compound	space group	system	theory	remark	result	lab value
PtAu	Cmmm	3 + 3 superlattice	GGA-PBEsol	-	density of electronic states g(E) within roughly 0.4 eV on either side of the Fermi level 0.726 states/eV per atom	-
Ni3Sn2Bi2	Cm	-	GGA-PBEsol	-	density of electronic states g(E) within roughly 0.4 eV on either side of the Fermi level 0.473 states/eV per atom	-
RuNiGeSi	Pm	-	r2SCAN+rVV10	-	density of electronic states g(E) within roughly 0.4 eV on either side of the Fermi level 0.280 states/eV per atom	-
TiPtSiGe	Pm	1 + 1 superlattice	GGA-PBEsol	-	density of electronic states g(E) within roughly 0.4 eV on either side of the Fermi level 0.434 states/eV per atom	-
HfTaNbC3	P3m1	-	GGA-PBE	-	density of electronic states g(E) within roughly 0.4 eV on either side of the Fermi level 0.278 states/eV per atom	-
HfWC	P3m1	-	r²SCAN	-	density of electronic states g(E) within roughly 0.4 eV on either side of the Fermi level 0.328 states/eV per atom	-
MgInNb6	Pm-3	1 + 1 superlattice	GGA-PBE	doubtful: the average over energy may be far from the value at the Fermi level itself, and can even change the other way	density of electronic states g(E) within roughly 0.4 eV on either side of the Fermi level 1.345 states/eV per atom	-
Hf2PtGa	Pmmm	-	DFT-LDA	-	density of electronic states g(E) within roughly 0.4 eV on either side of the Fermi level 0.835 states/eV per atom	-
SnSb	P6/mmm	3 + 3 superlattice	PW91	-	density of electronic states g(E) within roughly 0.4 eV on either side of the Fermi level 0.542 states/eV per atom	-
hcp Ir	P63/mmc	-	GGA-PBEsol	-	density of electronic states g(E) within roughly 0.4 eV on either side of the Fermi level 1.178 states/eV per atom	-
FeCuNi2	P2/m	-	GGA-PBEsol	-	density of electronic states g(E) within roughly 0.4 eV on either side of the Fermi level 1.028 states/eV per atom; spin polarization ratio near the Fermi energy -59.47 %; maximum site-projected spin moment 2.763 μ_B	-
ordered Zr0.5Ti0.5N	P-6m2	1 + 1 superlattice	RPBE	-	density of electronic states g(E) within roughly 0.4 eV on either side of the Fermi level 0.321 states/eV per atom	-
NbMoSe4	Cm	-	r2SCAN+D3(BJ)	doubtful	density of electronic states g(E) within roughly 0.4 eV on either side of the Fermi level 0.453 states/eV per atom	-
Zr2CS MAX phase	P63/mmc	-	GGA-PBEsol	-	density of electronic states g(E) within roughly 0.4 eV on either side of the Fermi level 0.227 states/eV per atom	-
Au	Fm-3m	-	GGA-PBE	-	density of electronic states g(E) within roughly 0.4 eV on either side of the Fermi level 0.291 states/eV per atom; direction-averaged Drude plasma frequency 8.733 eV; ⟨ρλ⟩ (orientational average) 8.685 10⁻¹⁶ Ω m²	plasma energy 9.03 eV (Drude fit by eye to infrared optical constants)
hcp Li	-	-	DFT-LDA	-	density of electronic states g(E) within roughly 0.4 eV on either side of the Fermi level 0.475 states/eV per atom	-
ordered MnCoSb0.5As0.5	P-4m2	2 + 2 superlattice	GGA-PBE	-	density of electronic states g(E) within roughly 0.4 eV on either side of the Fermi level 0.593 states/eV per atom; spin polarization ratio near the Fermi energy 80.70 %; maximum site-projected spin moment 3.168 μ_B	-
IrPd	P4/mmm	1 + 1 superlattice	r²SCAN	-	density of electronic states g(E) within roughly 0.4 eV on either side of the Fermi level 1.241 states/eV per atom; direction-averaged Drude plasma frequency 7.787 eV; in-plane Drude plasma frequency 7.852 eV; c-axis Drude plasma frequency 7.657 eV; ⟨ρλ⟩ (orientational average) 4.938 10⁻¹⁶ Ω m²; in-plane ρ_0 × λ (⊥ c) 5.060 10⁻¹⁶ Ω m²	-
alpha-MoSi2	I4/mmm	-	LAK	-	density of electronic states g(E) within roughly 0.4 eV on either side of the Fermi level 0.080 states/eV per atom	-
body-centered cubic Mo	-	-	GGA-PBEsol	-	density of electronic states g(E) within roughly 0.4 eV on either side of the Fermi level 0.643 states/eV per atom; direction-averaged Drude plasma frequency 8.841 eV; ⟨ρλ⟩ (orientational average) 5.864 10⁻¹⁶ Ω m²	plasma energy 7.46 eV (Drude fit by eye to infrared optical constants); Mo (Im-3m): product of resistivity and mean free path 6.2 10⁻¹⁶ Ω m² (film, 295 K, by Fuchs' model, Fuchs-Sondheimer fit of resistivity against thickness)
W2CrMoN4	P-3m1	1 + 1 superlattice	GGA-PBEsol	doubtful	density of electronic states g(E) within roughly 0.4 eV on either side of the Fermi level 0.482 states/eV per atom	-
fcc Pd	-	-	GGA-PBE	doubtful	density of electronic states g(E) within roughly 0.4 eV on either side of the Fermi level 1.619 states/eV per atom	-
Yb2RbTlS2Se2	R3m	1 + 1 superlattice	r²SCAN	-	density of electronic states g(E) within roughly 0.4 eV on either side of the Fermi level 1.304 states/eV per atom	-
CaLaPbSn5	Pmm2	1 + 1 superlattice	GGA-PBE	-	density of electronic states g(E) within roughly 0.4 eV on either side of the Fermi level 0.475 states/eV per atom	-
Mg3Sb2As2P2	P-42m	2 + 2 superlattice	r²SCAN	-	density of electronic states g(E) within roughly 0.4 eV on either side of the Fermi level 0.245 states/eV per atom	-
γ-MoNi3	-	-	r²SCAN	-	density of electronic states g(E) within roughly 0.4 eV on either side of the Fermi level 0.782 states/eV per atom	-
GaNiZn2Sb2	P-4m2	2 + 2 superlattice	GGA-PBEsol	-	density of electronic states g(E) within roughly 0.4 eV on either side of the Fermi level 0.390 states/eV per atom	-
TaVCo6	Cmme	2 + 2 superlattice	GGA-PBE	-	density of electronic states g(E) within roughly 0.4 eV on either side of the Fermi level 1.133 states/eV per atom; spin polarization ratio near the Fermi energy -30.50 %; maximum site-projected spin moment 1.073 μ_B	-
ordered Ta0.5Nb0.5N	P-6m2	-	GGA-PBEsol	-	density of electronic states g(E) within roughly 0.4 eV on either side of the Fermi level 0.097 states/eV per atom	-
CaAlIn	Imma	1 + 1 superlattice	r²SCAN	-	density of electronic states g(E) within roughly 0.4 eV on either side of the Fermi level 0.448 states/eV per atom	-
FeCoSb2PS	Pm	1 + 1 superlattice	TPSS	-	density of electronic states g(E) within roughly 0.4 eV on either side of the Fermi level 0.366 states/eV per atom; spin polarization ratio near the Fermi energy -20.29 %; maximum site-projected spin moment 0.828 μ_B	-
AgCuPdSn	Pm	-	GGA-PBEsol	-	density of electronic states g(E) within roughly 0.4 eV on either side of the Fermi level 0.338 states/eV per atom	-